{"compound": "Sn4S7Se", "space_group": "R3m", "system": "-2% uniaxial strain along [0001]", "method": "PBE", "cell length a [Å]": 7.562, "c-axis length [Å]": 17.86, "density [g/cm3]": 4.382, "mean nearest-neighbour (NN) spacing [Å]": 2.605, "smallest first-neighbour distance of sulfur [Å]": 2.588, "largest S–ligand distance in the first coordination shell [Å]": 2.615}
{"compound": "ScAlCO", "space_group": "R-3m, No. 166", "method": "LAK", "calculated bandgap [eV]": 0.77}
{"compound": "In3N2As", "space_group": "Imm2, No. 44", "system": "(001) plane strained biaxially by +2%, remaining dimensions unchanged", "method": "PBE", "calculated bandgap [eV]": 0.00}
{"compound": "orthorhombic nickel monogermanide", "space_group": "Pnma, No. 62", "method": "PBEsol", "cell length a [Å]": 5.316, "lattice constant b [Å]": 3.438, "c-axis length [Å]": 5.731, "density [g/cm3]": 8.329, "mean nearest-neighbour (NN) spacing [Å]": 2.322, "experimental value": "a = 5.381, b = 3.428, c = 5.811 Å (diffraction, on the paper's own axes)"}